{"formula": "CuSr2O2I", "sg": "R-3m, rhombohedral", "xc": "HSE06", "calculated energy band gap [eV]": 4.06}
{"formula": "AlFeCoO4", "sg": "Imma, orthorhombic", "xc": "r2SCAN+U", "calculated energy band gap [eV]": 1.43}
{"formula": "Cu3KS2", "sg": "C2/m, monoclinic", "observed": "band gap 1.46 eV (powder, UV-vis absorption)", "xc": "DD-r2SCANH with spin-orbit coupling", "calculated energy band gap [eV]": 1.71}
{"formula": "ZrGaS3", "sg": "P3m1, trigonal", "xc": "HSE06", "calculated energy band gap [eV]": 1.18}
{"formula": "arsenopyrite-type FeAsTe", "xc": "HSE06", "calculated energy band gap [eV]": 0.09}
{"formula": "Re2HfBa3O9", "sg": "P4/mmm, tetragonal", "xc": "r²SCAN", "calculated energy band gap [eV]": 1.41}
{"formula": "α-ZrNCl", "observed": "ZrNCl (R-3m): band gap 3.0 eV", "xc": "HSE06+D3", "calculated energy band gap [eV]": 2.94}
{"formula": "MgCs2F4", "sg": "I4/mmm, tetragonal", "xc": "GW (G0W0 from r2SCAN)", "calculated energy band gap [eV]": 10.36}
{"formula": "Ga2Pr", "sg": "P6/mmm, hexagonal", "xc": "r²SCAN", "remark": "4f levels left out", "calculated energy band gap [eV]": 0.00}
{"formula": "W3Ti3P2", "sg": "Fmm2, orthorhombic", "xc": "GGA-PBE", "calculated energy band gap [eV]": 0.00}
{"formula": "TlSO2Br", "sg": "Pmmn, orthorhombic", "xc": "HSE06", "calculated energy band gap [eV]": 2.65}
{"formula": "BeZr6I12", "sg": "R-3", "xc": "r2SCAN+rVV10", "calculated energy band gap [eV]": 1.00}